[r²SCAN] Hf4AuGeC2 in P-6m2: E_form = -0.87 eV/atom
[r²SCAN] B₂Al₂NP₃ in #156: lattice parameter a = 3.315 Å, lattice parameter c = 11.33 Å, crystal density = 2.811 g/cm^3, mean nearest-neighbour distance = 1.948 Å, shortest B–neighbor distance in the first coordination shell = 1.590 Å, longest B–neighbour distance in the first coordination sphere = 2.019 Å
[PET-OMAD-S (machine-learned potential)] AuCu₂Sn₄ in #12: compression modulus = 76 GPa
[HSE12s] Cu3AsTe4 in I-42m, +4.5% shear strain between [110] and [001]: D(E) averaged from about 0.2 eV below to about 0.2 eV above E_F = 0.141 states/eV per atom
[SevenNet-0 (machine-learned potential)] W₂RuB₂ in #127: polycrystalline shear modulus in the Voigt-Reuss-Hill approximation = 63.64 GPa, isotropic Young's modulus in the Voigt–Reuss–Hill (VRH) scheme = 179.8 GPa, single-crystal elastic constant C11 = 441.9 GPa, single-crystal elastic constant C12 = 287.9 GPa, single-crystal elastic constant C13 = 329.7 GPa, single-crystal elastic constant C33 = 342.2 GPa
[PET-OMAD-S (machine-learned potential)] Sn₃SSeTe in #5, C2 configuration, 71% heteroatomic pairs (remark: doubtful): E_form = -0.38 eV/atom
[PBEsol] CdZn5STe3Se2 in Pm: computed direct gap E_g,dir = 0.725 eV
[PET-OMAD-S (machine-learned potential)] ZrAgAl in #189: lowest Γ-point phonon frequency excluding acoustic modes (imaginary reported as negative) = 101.3 1/cm
[PBEsol] CsKHgPb in #40 (remark: doubtful): static dielectric constant ε_0 = 22.6
[SevenNet-0 (machine-learned potential)] TlCoCrO₆ in #149: polycrystalline shear modulus in the Voigt-Reuss-Hill approximation = 18.81 GPa, isotropic Young's modulus in the Voigt–Reuss–Hill (VRH) scheme = 53.10 GPa, single-crystal elastic constant C11 = 151.8 GPa, single-crystal elastic constant C12 = 117.4 GPa, single-crystal elastic constant C13 = 65.03 GPa, single-crystal elastic constant C33 = 123.9 GPa
[r²SCAN] In₃B₂PAs₄ in #44: D(E) averaged from about 0.2 eV below to about 0.2 eV above E_F = 0.029 states/eV per atom
[HSE06] RbZn2I5 in C2: computed direct gap E_g,dir = 4.058 eV, harmonic average of the effective mass of holes over crystal directions = 1.051 m_e
[PBEsol] SrGd₂NiO₅ in #71, in the BaGd₂NiO₅ lattice: mean nearest-neighbour distance = 2.202 Å, avg. NN distance at the Sr site (10 neighbors) = 2.885 Å
[GW (G0W0@PBE)] Ge₂SSe in #31, -0.8% (010) biaxial strain: computed bandgap energy = 1.14 eV; vs expt.: unstrained Ge2SSe (alloy, Pnma): band gap = 1.28 eV (optical absorption)
[PBEsol] Sr6Al2O in Fm-3m: ν_H = 0.337
[SevenNet-0 (machine-learned potential)] Ba₂Sr₂Se₃Te in #47, +1% (001) biaxial strain: volume per atom = 36.5 Å³ per atom
[HSE06] TaGe in #194: D(E) averaged from about 0.2 eV below to about 0.2 eV above E_F = 0.365 states/eV per atom, average electron speed at the Fermi level = 7.177 10⁵ m/s
[HSE06] Ti₃Pt₂NiSi₃ in #156, +1% strain applied along the [11-20] axis: computed bandgap energy = 1.32 eV
[DD-r2SCANH] K₃AsP₂ in #15: computed bandgap energy = 1.46 eV
[EAM (force field)] TaMoNiAl in #216, +1.5% strain applied along the [001] axis: volume per atom = 15.7 Å³ per atom
[rVV10] CB₄Cl₆O in #160, [0001]–[11-20] shear strain: +3%: computed bandgap energy = 3.91 eV
[optB88-vdW] Hf4CN3 in C2/c, +1.5% shear strain between [010] and [100]: D(E) averaged from about 0.4 eV below to about 0.4 eV above E_F = 0.266 states/eV per atom
[r²SCAN] W₃GaC₂ in #194, at a pressure of 8 GPa: volume per atom = 12.0 Å³ per atom
[PBEsol+D3] C₈H₃₂N₄O₁₆P₄ in #82, at a pressure of 4 GPa: m_e* = 1.21 m_e
[r²SCAN] Mg₄La₄CdHg₃In₄ in #215, in the Mg₄La₄Zn₃CdIn₄ lattice: ν_H = 0.384, aggregate compressional wave velocity V_P = 3.385 km/s, v_t (polycrystal) = 1.470 km/s, θ_D from the mean sound velocity = 169.3 K
[PBEsol] Sc₄GeTe₃ in #221: D(E) averaged from about 0.2 eV below to about 0.2 eV above E_F = 0.448 states/eV per atom, polycrystalline shear modulus in the Voigt-Reuss-Hill approximation = 40.35 GPa, isotropic Young's modulus in the Voigt–Reuss–Hill (VRH) scheme = 102.6 GPa, single-crystal elastic constant C11 = 183.8 GPa, single-crystal elastic constant C12 = 20.46 GPa, single-crystal elastic constant C44 = 24.11 GPa
[MS-B86bl] Mg₂Sc₆O in #225: volume per atom = 21.5 Å³ per atom
[r2SCAN+rVV10] SnAs₄Se₇ in #164, -1.2% strain applied along the [11-20] axis: volume per atom = 23.5 Å³ per atom
[optB88-vdW] AuAg₂ in #71: E_form = -0.05 eV/atom
[PBEsol] VMnFeIn in #216 (remark: doubtful; without LO-TO splitting): highest optical phonon frequency at Γ = 263 1/cm
[PBEsol] In₂AlSe₄ in #82, -1.5% (001) biaxial strain: D(E) averaged from about 0.2 eV below to about 0.2 eV above E_F = 0.331 states/eV per atom, E_strained − E_unstrained = 0.756 meV per atom, ⟨σ_∥⟩ (tension positive) = -0.275 GPa
[rVV10] NiTaNb2W4 in C2/m, -3% biaxial strain in the (001) plane: D(E) averaged from about 0.2 eV below to about 0.2 eV above E_F = 0.770 states/eV per atom